Relaxed structures from a DFT study of K on Si's site in ZrSiO4 (I41/amd)

They can include metastable forms and reference structures, such as a clean host or a free molecule. Learned potentials proposed many of the starting structures, and made any amorphous part.

A periodic cell (KO64Si15Zr16, charge -3), relaxed in r2SCAN:
96
Lattice="6.6226 -6.6226 5.988 6.6226 6.6226 5.988 -6.6226 -6.6226 5.988" pbc="T T T"
O -1.204 -1.619 2.652
O 1.258 -1.635 2.738
Si -0.009 -1.658 3.742
O 1.454 1.031 3.82
Zr 3.313 1.577 3.904
O 3.496 -0.519 4.131
O 3.342 -2.93 4.221
O -0.012 -2.922 4.778
O -0.189 -0.55 4.91
Zr -0.005 -4.979 5.237
Si 3.304 -1.67 5.235
O 4.425 -5.16 5.563
O -2.093 -4.964 5.676
O 2.052 -4.982 5.694
O -4.536 -4.885 5.705
O 4.575 1.632 5.725
O 2.137 1.836 5.874
O 2.043 -1.633 6.249
O 4.453 -1.479 6.342
Zr 6.55 -1.662 6.572
Si 3.316 -4.982 6.73
O 6.009 -3.52 6.657
Zr -0.031 -1.685 6.73
Zr 6.632 5.148 6.699
Si -3.301 -4.992 6.757
Si 3.387 1.699 6.832
O 6.646 -6.191 6.943
O -0.014 -6.192 7.14
O -0.016 -3.767 7.151
O 6.619 0.456 7.151
O 6.637 2.905 7.179
O 3.34 -3.716 7.735
O -3.292 -6.242 7.769
O 3.352 -6.178 7.819
O -3.336 -3.798 7.863
O 3.325 0.46 7.876
O 3.454 2.912 7.896
Zr -3.301 -8.288 8.234
Zr 3.352 -8.244 8.229
Si 0.024 -4.985 8.24
K 7.387 -4.218 8.229
Zr 3.308 -1.652 8.227
Si 6.613 1.674 8.219
O -1.189 -8.265 8.582
O 1.263 -8.145 8.566
O -1.24 -1.711 8.636
O 1.215 -1.705 8.614
O 7.799 -1.693 8.598
O 5.355 -1.636 8.688
O -1.194 -4.985 9.308
O 1.255 -4.957 9.282
O 5.405 1.631 9.319
O 7.828 1.637 9.311
O 5.406 -4.952 9.517
Si 0.048 -8.211 9.628
Si -0.003 -1.689 9.688
Si 6.605 -1.653 9.702
Zr 9.912 1.618 9.731
Zr 3.499 -4.964 9.759
Zr 3.29 1.669 9.768
O 3.295 -2.864 10.136
O 9.875 -0.486 10.113
O 3.322 -9.487 10.155
O 3.316 -7.065 10.182
O 9.91 -2.898 10.15
O 3.275 -0.424 10.189
O 0.175 -9.464 10.583
O -0.014 -7.023 10.737
O -0.009 -0.433 10.671
O 0.005 -2.881 10.775
O 6.706 -2.888 10.754
O 6.636 -0.446 10.784
Si 3.294 -8.289 11.235
Zr 6.658 -5.06 11.192
Zr 0.049 -4.926 11.224
Si 3.305 -1.668 11.224
Si 9.93 -1.679 11.213
Zr -0.087 -11.562 11.257
O 2.095 -4.962 11.67
O 4.541 -4.986 11.778
O 2.074 -8.314 12.296
O 4.486 -8.34 12.336
O 2.109 -1.685 12.311
O 4.549 -1.696 12.259
O 8.732 -1.656 12.292
O 11.153 -1.655 12.267
Zr 6.644 -1.683 12.681
Si 3.285 -4.977 12.76
O 6.639 -6.217 13.181
O 6.629 -3.727 13.171
O 3.256 -6.215 13.811
O 3.272 -3.759 13.834
Zr 3.291 -8.306 14.218
Si 6.633 -4.964 14.218
O 5.379 -4.965 15.253
O 7.869 -4.968 15.267

A periodic cell (KO64Si15Zr16, charge -1), relaxed in r2SCAN with forces of up to 0.31 eV/Å left:
96
Lattice="6.6226 -6.6226 5.988 6.6226 6.6226 5.988 -6.6226 -6.6226 5.988" pbc="T T T"
O 1.244 -1.636 2.665
O -1.22 -1.549 2.67
Si 0.016 -1.616 3.715
Zr 3.179 1.648 3.752
O 3.331 -2.882 4.134
O 3.33 -0.44 4.159
O 0.004 -2.858 4.771
O -0.011 -0.425 4.83
Zr -0.01 -4.962 5.186
Si 3.326 -1.666 5.209
O -4.457 -5.002 5.593
O 2.065 -4.977 5.636
O -2.075 -4.949 5.673
O 4.525 -4.938 5.661
O 4.588 1.653 5.683
O 2.22 1.696 5.811
O 2.102 -1.665 6.276
O 4.523 -1.665 6.301
Zr 6.652 -1.737 6.631
Si -3.321 -4.976 6.732
Si 3.282 -4.966 6.673
Zr 0.002 -1.659 6.705
Zr 6.645 5.086 6.652
Si 3.455 1.668 6.814
O 6.693 -6.262 6.92
O 6.848 -3.63 6.88
O -0.052 -6.185 7.1
O -0.041 -3.752 7.109
O 6.642 2.886 7.149
O 6.647 0.447 7.151
O -3.334 -6.208 7.774
O 3.316 -6.154 7.788
O 3.284 -3.771 7.784
O -3.37 -3.75 7.782
O 3.413 0.434 7.847
O 3.428 2.892 7.857
Zr -3.323 -8.266 8.196
Zr 3.332 -8.286 8.212
Si -0.169 -4.971 8.163
Zr 3.318 -1.633 8.203
Si 6.653 1.669 8.21
K 5.718 -4.826 8.465
O -1.228 -8.208 8.567
O 1.23 -8.198 8.597
O -1.224 -1.692 8.596
O 1.229 -1.748 8.586
O 7.866 -1.643 8.641
O 5.404 -1.811 8.659
O -1.335 -4.961 9.253
O 1.049 -4.978 9.254
O 5.436 1.662 9.302
O 7.864 1.681 9.295
Si -0.013 -8.218 9.647
Zr 2.972 -4.959 9.601
O 7.849 -5.014 9.575
Si 0.007 -1.703 9.658
Si 6.65 -1.69 9.699
Zr 9.97 1.649 9.728
Zr 3.339 1.665 9.762
O 3.327 -9.452 10.136
O 3.298 -7.005 10.111
O 3.192 -2.876 10.071
O 9.938 -2.876 10.146
O 3.344 -0.453 10.126
O 9.959 -0.433 10.16
O -0.045 -9.469 10.633
O 0.039 -0.454 10.649
O -0.002 -7.01 10.733
O 4.8 -4.761 10.724
O -0.004 -2.913 10.737
O 6.61 -0.444 10.75
O 6.709 -2.878 10.808
Si 3.33 -8.225 11.196
Zr -0.061 -4.955 11.246
Si 3.305 -1.687 11.177
Si 9.945 -1.66 11.213
Zr 0.069 -11.58 11.298
Zr 6.89 -4.989 11.34
O 2.146 -4.946 11.595
O 4.655 -5.434 12.018
O 4.543 -1.735 12.22
O 4.541 -8.268 12.271
O 2.12 -8.19 12.257
O 2.118 -1.687 12.269
O 8.729 -1.651 12.288
O 11.15 -1.668 12.291
Zr 6.624 -1.658 12.675
Si 3.22 -5.019 12.787
O 6.819 -6.221 13.223
O 6.657 -3.747 13.181
O 3.313 -3.754 13.761
O 3.195 -6.21 13.853
Zr 3.294 -8.316 14.205
Si 6.674 -4.973 14.26
O 5.396 -5.008 15.244
O 7.908 -4.916 15.295

A periodic cell (KO64Si15Zr16, charge +1), relaxed in r2SCAN with forces of up to 0.20 eV/Å left:
96
Lattice="6.6226 -6.6226 5.988 6.6226 6.6226 5.988 -6.6226 -6.6226 5.988" pbc="T T T"
O -1.236 -1.632 2.666
O 1.225 -1.567 2.705
Zr 3.616 1.626 3.599
Si -0.025 -1.626 3.736
O 3.432 -0.442 4.124
O 3.357 -2.877 4.206
O 1.726 1.491 4.514
O -0.016 -2.878 4.788
O -0.079 -0.466 4.86
Zr -0.001 -4.971 5.24
Si 3.349 -1.622 5.237
O -4.554 -4.981 5.638
O 4.504 -5.046 5.618
O 4.473 1.635 5.607
O -2.088 -4.997 5.665
O 2.091 -4.984 5.69
O 6.47 -3.248 5.978
O 2.095 -1.616 6.269
O 4.529 -1.537 6.35
Si -3.327 -4.995 6.68
Si 3.343 -4.993 6.742
Zr -0.011 -1.692 6.676
Zr 6.609 5.089 6.708
Si 3.357 1.67 6.763
O 6.588 -6.202 6.916
Zr 6.596 -1.352 6.879
O 0.058 -6.231 7.142
O 0.045 -3.789 7.125
O 6.564 0.599 7.196
O 6.603 2.974 7.174
O -3.36 -6.175 7.805
O 3.336 -6.205 7.811
O -3.362 -3.788 7.788
O 3.403 -3.743 7.772
O 3.32 0.43 7.782
O 3.329 2.876 7.823
Zr -3.334 -8.309 8.248
Zr 3.332 -8.258 8.232
Si 0.164 -5.008 8.184
K 7.278 -4.32 8.237
Zr 3.284 -1.681 8.219
Si 6.585 1.819 8.281
O 1.221 -8.269 8.647
O -1.235 -1.788 8.592
O 1.219 -1.764 8.581
O -1.223 -8.267 8.68
O 5.417 -1.703 8.66
O 7.805 -1.71 8.677
O -1.055 -5.03 9.269
O 1.318 -4.988 9.292
O 5.363 1.709 9.323
O 7.803 1.702 9.34
O 5.389 -5.004 9.552
Si -0.003 -1.809 9.632
Si 0.013 -8.235 9.704
Zr 3.274 1.651 9.723
Zr 3.434 -4.983 9.755
Si 6.598 -1.674 9.785
Zr 9.901 1.64 9.791
O 9.961 -2.926 10.12
O 9.909 -0.491 10.144
O 3.309 -0.449 10.137
O 3.27 -9.513 10.169
O 3.27 -7.073 10.175
O 3.308 -2.882 10.158
O 0.277 -9.681 10.564
O -0.016 -2.971 10.74
O -0.003 -0.586 10.656
O 6.612 -2.901 10.826
O 6.596 -0.435 10.8
O -0.016 -7.118 10.859
Zr -0.041 -11.875 11.139
Si 3.257 -8.291 11.238
Zr 0.044 -4.925 11.227
Si 3.307 -1.663 11.226
Si 9.924 -1.713 11.216
Zr 6.341 -5.008 11.315
O 1.998 -4.98 11.713
O 4.382 -4.985 11.799
O 8.538 -4.664 11.892
O 2.044 -8.252 12.333
O 4.479 -8.304 12.31
O 2.089 -1.664 12.296
O 4.519 -1.659 12.316
O 8.702 -1.698 12.286
O 11.143 -1.699 12.278
Zr 6.621 -1.696 12.731
Si 3.158 -4.974 12.822
O 6.53 -6.246 13.157
O 6.479 -3.754 13.229
O 3.173 -6.206 13.863
O 3.209 -3.752 13.872
Zr 3.324 -8.268 14.222
Si 6.566 -5.027 14.221
O 7.839 -5.103 15.215
O 5.345 -5.077 15.282

A periodic cell (KO64Si15Zr16, charge +3, atomic moments summing to 1.7 μB), relaxed in r2SCAN with forces of up to 0.45 eV/Å left:
96
Lattice="6.6226 -6.6226 5.988 6.6226 6.6226 5.988 -6.6226 -6.6226 5.988" pbc="T T T"
O -1.223 -1.612 2.586
O 1.18 -1.496 2.629
Zr 3.669 1.585 3.629
Si -0.044 -1.596 3.709
O 3.256 -2.902 4.146
O 3.477 -0.488 4.089
O -0.013 -2.848 4.751
O -0.166 -0.402 4.796
O 1.847 1.279 4.772
Zr -0.012 -4.964 5.196
Si 3.319 -1.671 5.199
O 4.443 -5.054 5.53
O -2.114 -5.021 5.617
O 4.509 1.62 5.62
O 2.05 -4.998 5.668
O -4.616 -4.93 5.718
O 4.528 -1.686 6.288
O 2.08 -1.593 6.252
Si -3.315 -4.977 6.682
Si 3.308 -4.99 6.702
Zr -0.012 -1.668 6.695
Zr 6.586 -1.506 6.699
Zr 6.597 4.869 6.719
Si 3.411 1.691 6.797
O 6.107 -4.335 7.022
O 0.033 -6.195 7.124
O 0.029 -3.744 7.105
O 6.604 0.473 7.126
O 6.61 2.873 7.144
O 6.358 -5.653 7.161
O -3.375 -6.16 7.81
O 3.376 -6.188 7.799
O -3.195 -3.77 7.776
O 3.349 -3.755 7.76
O 3.316 0.431 7.78
O 3.436 2.89 7.858
Zr -3.314 -8.319 8.219
Zr 3.296 -8.265 8.222
Si 0.147 -4.964 8.151
Zr 3.286 -1.674 8.201
Si 6.591 1.667 8.235
O -1.216 -8.277 8.638
O 1.213 -1.673 8.634
O 5.393 -1.671 8.591
O 7.79 -1.719 8.599
O 1.213 -8.307 8.657
K 7.744 -4.239 8.653
O -1.219 -1.655 8.656
O -1.032 -4.974 9.275
O 1.315 -4.956 9.255
O 5.374 1.634 9.285
O 7.798 1.644 9.3
O 5.498 -4.944 9.466
Si -0.009 -8.292 9.724
Zr 3.328 -4.976 9.723
Si 0.006 -1.666 9.717
Si 6.576 -1.662 9.706
Zr 9.864 1.619 9.729
Zr 3.302 1.654 9.728
O 9.9 -2.962 10.112
O 3.338 -2.892 10.14
O 9.875 -0.509 10.118
O 3.268 -0.441 10.134
O 3.314 -9.506 10.161
O 3.3 -7.057 10.155
O 6.59 -2.949 10.715
O 0.005 -7.038 10.774
O -0.003 -2.905 10.776
O 0.014 -0.479 10.845
O 6.598 -0.465 10.782
O -0.036 -9.475 10.855
Zr -0.071 -11.62 11.042
Si 3.293 -8.286 11.225
Zr 0.059 -4.958 11.199
Si 3.293 -1.661 11.209
Si 9.903 -1.728 11.196
Zr 6.438 -4.982 11.394
O 2.044 -4.965 11.643
O 4.429 -4.994 11.704
O 8.606 -4.53 11.984
O 11.148 -1.701 12.244
O 2.06 -8.317 12.294
O 4.508 -8.263 12.31
O 2.065 -1.675 12.283
O 8.698 -1.698 12.292
O 4.508 -1.645 12.294
Zr 6.606 -1.648 12.719
Si 3.215 -4.975 12.757
O 6.62 -6.193 13.163
O 6.45 -3.726 13.183
O 3.211 -6.203 13.803
O 3.224 -3.757 13.81
Zr 3.337 -8.258 14.206
Si 6.587 -4.96 14.211
O 7.827 -4.924 15.247
O 5.359 -5.027 15.254

A periodic cell (KO64Si15Zr16, charge -2, atomic moments summing to 0.9 μB), relaxed in r2SCAN with forces of up to 0.22 eV/Å left:
96
Lattice="6.6226 -6.6226 5.988 6.6226 6.6226 5.988 -6.6226 -6.6226 5.988" pbc="T T T"
O -1.209 -1.625 2.659
O 1.25 -1.623 2.721
Si -0.006 -1.649 3.741
O 1.456 1.089 3.769
Zr 3.394 1.608 3.865
O 3.456 -0.486 4.148
O 3.335 -2.904 4.201
O -0.005 -2.909 4.783
O -0.127 -0.526 4.903
Zr 0.004 -4.971 5.235
Si 3.313 -1.662 5.237
O 4.45 -5.1 5.569
O -2.09 -4.96 5.677
O 2.067 -4.978 5.69
O -4.535 -4.895 5.7
O 4.578 1.644 5.712
O 2.128 1.739 5.819
O 2.068 -1.64 6.27
O 4.491 -1.521 6.325
Zr 6.583 -1.583 6.608
Si 3.327 -4.98 6.732
O 6.067 -3.52 6.707
Zr -0.015 -1.679 6.722
Zr 6.631 5.138 6.704
Si -3.301 -4.983 6.753
Si 3.373 1.675 6.809
O 6.629 -6.197 6.924
O 0.006 -6.195 7.143
O 0.001 -3.767 7.143
O 6.626 0.476 7.162
O 6.641 2.913 7.176
O -3.28 -6.217 7.791
O 3.35 -6.184 7.813
O 3.352 -3.726 7.753
O -3.35 -3.788 7.863
O 3.341 0.446 7.863
O 3.409 2.9 7.864
Zr -3.311 -8.281 8.231
Zr 3.35 -8.249 8.231
Si 0.049 -4.981 8.23
K 7.318 -4.283 8.228
Zr 3.315 -1.663 8.224
Si 6.616 1.697 8.232
O -1.202 -8.252 8.597
O 1.252 -8.19 8.597
O -1.234 -1.724 8.631
O 1.223 -1.711 8.613
O 7.811 -1.705 8.598
O 5.38 -1.629 8.67
O -1.174 -4.974 9.298
O 1.267 -4.956 9.285
O 7.831 1.65 9.318
O 5.401 1.651 9.317
O 5.402 -4.968 9.538
Si 0.027 -8.223 9.652
Si 0.003 -1.699 9.68
Si 6.615 -1.653 9.706
Zr 9.916 1.633 9.739
Zr 3.49 -4.967 9.759
Zr 3.297 1.669 9.755
O 3.307 -2.862 10.141
O 9.887 -0.478 10.121
O 3.318 -9.491 10.153
O 3.317 -7.064 10.178
O 9.917 -2.897 10.156
O 3.287 -0.424 10.18
O 0.086 -9.471 10.64
O -0.003 -7.019 10.749
O -0.001 -0.442 10.662
O 0.01 -2.88 10.777
O 6.702 -2.888 10.759
O 6.641 -0.443 10.783
Zr -0.059 -11.619 11.232
Si 3.303 -8.287 11.23
Zr 6.6 -5.037 11.222
Zr 0.061 -4.913 11.223
Si 3.313 -1.662 11.225
Si 9.933 -1.672 11.218
O 2.094 -4.962 11.671
O 4.533 -4.977 11.787
O 2.076 -8.303 12.29
O 4.497 -8.332 12.327
O 2.11 -1.669 12.306
O 4.553 -1.685 12.268
O 8.729 -1.658 12.296
O 11.155 -1.657 12.27
Zr 6.642 -1.677 12.693
Si 3.276 -4.971 12.768
O 6.629 -6.219 13.184
O 6.631 -3.735 13.163
O 3.248 -6.208 13.817
O 3.265 -3.752 13.837
Zr 3.308 -8.29 14.216
Si 6.629 -4.968 14.218
O 5.379 -4.971 15.253
O 7.86 -4.966 15.275

A periodic cell (KO64Si15Zr16, atomic moments summing to 0.9 μB), relaxed in r2SCAN with forces of up to 0.60 eV/Å left:
96
Lattice="6.6226 -6.6226 5.988 6.6226 6.6226 5.988 -6.6226 -6.6226 5.988" pbc="T T T"
O -1.241 -1.64 2.649
O 1.219 -1.558 2.691
Zr 3.645 1.619 3.61
Si -0.033 -1.625 3.723
O 3.431 -0.457 4.083
O 3.312 -2.881 4.17
O 1.799 1.409 4.676
O -0.019 -2.876 4.774
O -0.093 -0.454 4.843
Zr 0.002 -4.974 5.204
Si 3.324 -1.632 5.203
O -2.079 -5.005 5.647
O 4.467 -5.047 5.587
O 4.477 1.618 5.612
O 2.074 -4.981 5.68
O -4.541 -4.942 5.657
O 2.082 -1.603 6.245
O 4.514 -1.561 6.294
Si -3.302 -4.98 6.678
Si 3.33 -4.982 6.728
O 6.348 -3.563 6.722
Zr -0.011 -1.669 6.683
Zr 6.593 -1.529 6.707
Zr 6.601 5.088 6.68
Si 3.382 1.693 6.787
O 6.564 -6.233 6.915
O 0.055 -6.205 7.125
O 0.037 -3.767 7.111
O 6.596 0.497 7.174
O 6.59 2.909 7.157
O -3.357 -6.167 7.797
O 3.344 -6.191 7.8
O -3.287 -3.78 7.787
O 3.37 -3.733 7.755
O 3.296 0.439 7.781
O 3.398 2.892 7.847
Zr -3.331 -8.318 8.214
Zr 3.323 -8.246 8.228
Si 0.169 -4.982 8.173
Zr 3.301 -1.674 8.199
Si 6.586 1.72 8.242
K 7.488 -4.645 8.421
O 1.216 -8.279 8.637
O -1.228 -8.219 8.627
O 7.806 -1.794 8.627
O -1.237 -1.745 8.603
O 1.218 -1.738 8.579
O 5.39 -1.647 8.639
O -1.047 -4.998 9.268
O 1.333 -4.962 9.267
O 5.367 1.658 9.305
O 7.806 1.68 9.317
O 5.396 -4.962 9.559
Si 0.001 -1.743 9.649
Si -0.011 -8.27 9.7
Zr 3.446 -4.971 9.742
Si 6.597 -1.688 9.723
Zr 3.271 1.661 9.728
Zr 9.899 1.631 9.766
O 3.316 -2.873 10.143
O 9.939 -2.946 10.119
O 9.877 -0.504 10.127
O 3.277 -0.435 10.132
O 3.296 -9.505 10.162
O 3.283 -7.064 10.158
O -0.017 -9.551 10.696
O -0.014 -2.93 10.744
O 0.02 -0.5 10.653
O 0.003 -7.055 10.785
O 6.621 -2.898 10.806
O 6.629 -0.453 10.768
Zr -0.06 -11.719 11.211
Si 3.284 -8.281 11.222
Zr 0.06 -4.934 11.233
Si 3.298 -1.654 11.208
Si 9.911 -1.72 11.204
Zr 6.35 -4.981 11.326
O 2.022 -4.962 11.681
O 4.399 -5.02 11.789
O 8.57 -4.537 11.976
O 2.065 -8.282 12.298
O 4.496 -8.282 12.303
O 2.09 -1.672 12.288
O 8.704 -1.69 12.29
O 11.133 -1.702 12.258
O 4.52 -1.639 12.282
Zr 6.618 -1.673 12.714
Si 3.167 -4.984 12.801
O 6.585 -6.21 13.17
O 6.432 -3.732 13.217
O 3.169 -6.213 13.843
O 3.223 -3.76 13.845
Zr 3.308 -8.272 14.209
Si 6.565 -4.985 14.24
O 7.831 -4.968 15.244
O 5.337 -5.063 15.283

A periodic cell (KO64Si15Zr16, charge +2, atomic moments summing to 0.8 μB), relaxed in r2SCAN with forces of up to 0.34 eV/Å left:
96
Lattice="6.6226 -6.6226 5.988 6.6226 6.6226 5.988 -6.6226 -6.6226 5.988" pbc="T T T"
O -1.217 -1.611 2.593
O 1.185 -1.515 2.631
Zr 3.665 1.585 3.635
Si -0.036 -1.614 3.715
O 3.476 -0.491 4.091
O 3.27 -2.904 4.151
O -0.018 -2.879 4.741
O -0.112 -0.463 4.84
O 1.852 1.285 4.789
Zr -0.016 -4.96 5.215
Si 3.328 -1.672 5.204
O 4.448 -5.061 5.523
O -2.121 -5.015 5.63
O 4.513 1.622 5.62
O 2.055 -4.992 5.66
O -4.616 -4.932 5.687
O 4.542 -1.68 6.287
O 2.096 -1.612 6.26
Si -3.336 -4.976 6.68
Si 3.312 -4.992 6.697
Zr -0.002 -1.658 6.691
Zr 6.59 -1.505 6.701
Zr 6.599 4.865 6.721
Si 3.406 1.694 6.793
O 6.138 -4.32 6.995
O 0.046 -6.198 7.127
O 6.415 -5.635 7.121
O 0.039 -3.744 7.111
O 6.595 0.471 7.128
O 6.603 2.874 7.146
O 3.37 -3.748 7.737
O -3.399 -6.158 7.811
O 3.377 -6.201 7.773
O -3.241 -3.774 7.782
O 3.324 0.429 7.777
O 3.443 2.893 7.858
Zr -3.308 -8.316 8.22
Zr 3.295 -8.253 8.228
Si 0.177 -4.967 8.16
Zr 3.287 -1.685 8.206
Si 6.581 1.667 8.235
O -1.219 -8.275 8.637
O 1.213 -1.658 8.635
O 5.4 -1.676 8.601
O 7.793 -1.704 8.599
O 1.214 -8.321 8.654
K 7.683 -4.231 8.7
O -1.224 -1.658 8.66
O -1.035 -4.976 9.26
O 1.338 -4.957 9.259
O 5.367 1.634 9.287
O 7.791 1.645 9.298
O 5.429 -4.97 9.543
Si -0.009 -8.292 9.717
Zr 3.472 -4.976 9.716
Si 0.006 -1.664 9.715
Si 6.585 -1.641 9.715
Zr 9.856 1.618 9.737
Zr 3.294 1.655 9.721
O 9.906 -2.959 10.117
O 3.317 -2.873 10.138
O 9.88 -0.51 10.124
O 3.268 -0.43 10.137
O 3.313 -9.515 10.165
O 3.289 -7.075 10.152
O -0.037 -9.477 10.843
O 0.004 -7.043 10.772
O -0.003 -2.9 10.775
O 6.652 -2.877 10.769
O 0.013 -0.476 10.839
O 6.59 -0.427 10.772
Zr -0.078 -11.615 11.009
Si 3.289 -8.291 11.225
Zr 0.086 -4.959 11.169
Si 3.287 -1.653 11.207
Si 9.912 -1.727 11.202
Zr 6.364 -4.985 11.299
O 2.023 -4.964 11.67
O 4.407 -5.017 11.77
O 8.604 -4.527 11.994
O 11.162 -1.703 12.243
O 2.056 -8.323 12.295
O 4.499 -8.273 12.316
O 2.062 -1.665 12.286
O 8.716 -1.681 12.302
O 4.5 -1.638 12.294
Zr 6.618 -1.661 12.705
Si 3.178 -4.981 12.782
O 6.603 -6.204 13.136
O 6.428 -3.713 13.156
O 3.178 -6.209 13.828
O 3.2 -3.756 13.828
Zr 3.335 -8.265 14.211
Si 6.575 -4.96 14.157
O 5.354 -5.028 15.225
O 7.811 -4.922 15.213

A periodic cell (KO64Si15Zr16, charge +2, atomic moments summing to 0.8 μB), relaxed in r2SCAN with forces of up to 0.23 eV/Å left:
96
Lattice="6.6226 -6.6226 5.988 6.6226 6.6226 5.988 -6.6226 -6.6226 5.988" pbc="T T T"
O -1.206 -1.615 2.688
O 1.186 -1.638 2.672
Si 0.005 -1.645 3.792
Zr 3.221 1.669 3.76
O 3.297 -2.864 4.136
O 3.284 -0.423 4.174
O -0.007 -2.873 4.822
O 0.013 -0.394 4.813
Zr -0.032 -4.972 5.239
Si 3.298 -1.656 5.231
O -4.559 -4.931 5.644
O -2.133 -4.956 5.683
O 2.063 -4.947 5.66
O 4.536 -4.884 5.656
O 4.578 1.657 5.701
O 2.193 1.674 5.763
O 2.085 -1.665 6.313
O 4.524 -1.663 6.3
Si -3.371 -4.952 6.746
Si 3.296 -4.937 6.685
Zr 6.619 -1.716 6.718
Zr -0.011 -1.633 6.737
Si 3.409 1.654 6.81
Zr 6.619 4.656 6.881
O 6.639 -3.76 6.981
O -0.078 -6.159 7.125
O -0.095 -3.717 7.14
O 6.606 0.342 7.175
O 6.654 2.704 7.184
O -3.403 -6.189 7.792
O 3.325 -6.158 7.78
O 3.319 -3.767 7.819
O -3.362 -3.737 7.815
O 3.367 0.43 7.858
O 3.403 2.874 7.864
Zr -3.315 -8.257 8.216
Zr 3.26 -8.309 8.234
K 5.889 -5.672 8.22
Si -0.184 -4.941 8.18
Zr 3.32 -1.637 8.237
Si 6.632 1.501 8.283
O -1.251 -8.19 8.597
O 1.195 -8.182 8.609
O 1.206 -1.729 8.628
O 7.839 -1.664 8.646
O 5.387 -1.754 8.675
O -1.237 -1.634 8.683
O -1.34 -4.955 9.29
O 1.022 -4.923 9.278
O 5.413 1.614 9.337
O 7.854 1.595 9.324
O 7.801 -4.949 9.477
Zr 2.975 -4.946 9.589
Si -0.034 -8.157 9.654
Si 0.007 -1.717 9.694
Si 6.627 -1.694 9.72
Zr 9.937 1.658 9.737
Zr 3.323 1.663 9.773
O 3.258 -7.019 10.12
O 3.149 -2.873 10.12
O 3.316 -9.458 10.152
O 9.922 -2.871 10.166
O 3.275 -0.439 10.167
O 9.986 -0.424 10.2
O 4.865 -4.809 10.507
O 0.341 -0.278 10.547
O -0.047 -9.371 10.705
O -0.017 -6.986 10.761
O 6.693 -2.871 10.828
O 6.598 -0.449 10.777
O -0.049 -2.825 10.855
Zr 0.037 -11.348 11.109
Si 3.302 -8.232 11.218
Zr -0.073 -5.01 11.226
Si 3.241 -1.678 11.217
Zr 6.839 -4.928 11.342
Si 9.945 -1.665 11.251
O 2.115 -4.953 11.602
O 4.67 -5.308 11.887
O 13.12 -0.082 11.932
O 2.076 -8.251 12.278
O 4.521 -8.235 12.297
O 2.043 -1.714 12.322
O 4.487 -1.705 12.26
O 8.713 -1.641 12.311
O 11.142 -1.753 12.355
Zr 6.598 -1.626 12.672
Si 3.235 -4.992 12.755
O 6.767 -6.184 13.22
O 6.623 -3.709 13.151
O 3.259 -6.193 13.82
O 3.289 -3.749 13.769
Zr 3.282 -8.299 14.231
Si 6.656 -4.921 14.222
O 5.411 -4.935 15.259
O 7.885 -4.78 15.261

A periodic cell (KO64Si15Zr16, charge -2, atomic moments summing to 0.9 μB), relaxed in r2SCAN with forces of up to 0.15 eV/Å left:
96
Lattice="6.6226 -6.6226 5.988 6.6226 6.6226 5.988 -6.6226 -6.6226 5.988" pbc="T T T"
O -1.18 -1.684 2.647
O 1.22 -1.638 2.669
Si 0.015 -1.671 3.757
Zr 3.169 1.668 3.788
O 3.341 -0.441 4.148
O 3.308 -2.869 4.181
O 0.024 -2.884 4.81
O -0.064 -0.425 4.778
Si 3.319 -1.637 5.237
Zr 0.012 -4.968 5.261
O -4.463 -4.829 5.576
O -2.065 -4.953 5.695
O 2.11 -4.993 5.692
O 4.546 -4.974 5.658
O 4.564 1.658 5.697
O 2.11 1.67 5.799
O -6.25 -6.573 6.297
O 2.086 -1.601 6.284
O 4.528 -1.646 6.31
Si -3.329 -4.944 6.73
Zr 6.627 -1.833 6.706
Zr 0 -1.626 6.715
Si 3.342 -4.939 6.752
Si 3.364 1.665 6.783
Zr 6.667 4.736 6.754
O 6.646 -3.761 6.909
O 0.021 -3.735 7.137
O 0.015 -6.158 7.155
O 6.619 0.338 7.184
O 6.641 2.746 7.186
O -3.394 -6.205 7.744
O 3.452 -6.146 7.841
O -3.334 -3.742 7.811
O 3.295 -3.698 7.777
O 3.403 2.906 7.831
O 3.369 0.445 7.856
Zr -3.288 -8.271 8.229
Zr 3.324 -8.252 8.234
K 6.141 -5.786 8.183
Si -0.006 -4.933 8.238
Zr 3.319 -1.654 8.239
Si 6.635 1.525 8.258
O -1.211 -8.203 8.599
O 1.247 -8.194 8.618
O -1.233 -1.793 8.591
O 1.218 -1.701 8.603
O 5.385 -1.693 8.706
O 7.851 -1.691 8.651
O -1.23 -4.947 9.29
O 1.211 -4.932 9.304
O 5.42 1.629 9.332
O 7.847 1.623 9.338
O 7.89 -4.94 9.532
Si -0.016 -1.684 9.647
Si 0.009 -8.186 9.659
O 5.228 -4.476 9.703
Si 6.641 -1.659 9.72
Zr 3.33 1.682 9.74
Zr 9.951 1.652 9.76
Zr 3.357 -4.904 9.853
O 3.356 -9.458 10.13
O 3.343 -7.045 10.148
O 3.19 -2.815 10.144
O 9.955 -2.86 10.181
O 3.26 -0.398 10.206
O 9.981 -0.435 10.163
O -0.176 -0.261 10.367
O 0.006 -9.424 10.661
O 0.005 -7.016 10.759
O 0.028 -2.819 10.809
O 6.634 -0.405 10.773
O 6.767 -2.774 10.88
Zr 0.039 -11.464 11.138
Si 3.325 -8.257 11.221
Zr -0.02 -5.022 11.2
Zr 6.616 -4.873 11.182
Si 3.301 -1.645 11.238
Si 9.986 -1.641 11.237
O 2.052 -4.961 11.704
O 4.503 -5.056 11.842
O 2.101 -8.269 12.274
O 4.534 -8.269 12.294
O 2.142 -1.817 12.348
O 4.556 -1.651 12.264
O 11.213 -1.661 12.3
O 8.781 -1.586 12.325
Zr 6.656 -1.618 12.693
Si 3.247 -4.991 12.807
O 6.631 -3.691 13.134
O 6.621 -6.195 13.182
O 3.219 -6.21 13.871
O 3.248 -3.755 13.858
Zr 3.292 -8.305 14.223
Si 6.623 -4.925 14.183
O 7.877 -4.866 15.218
O 5.376 -4.835 15.219
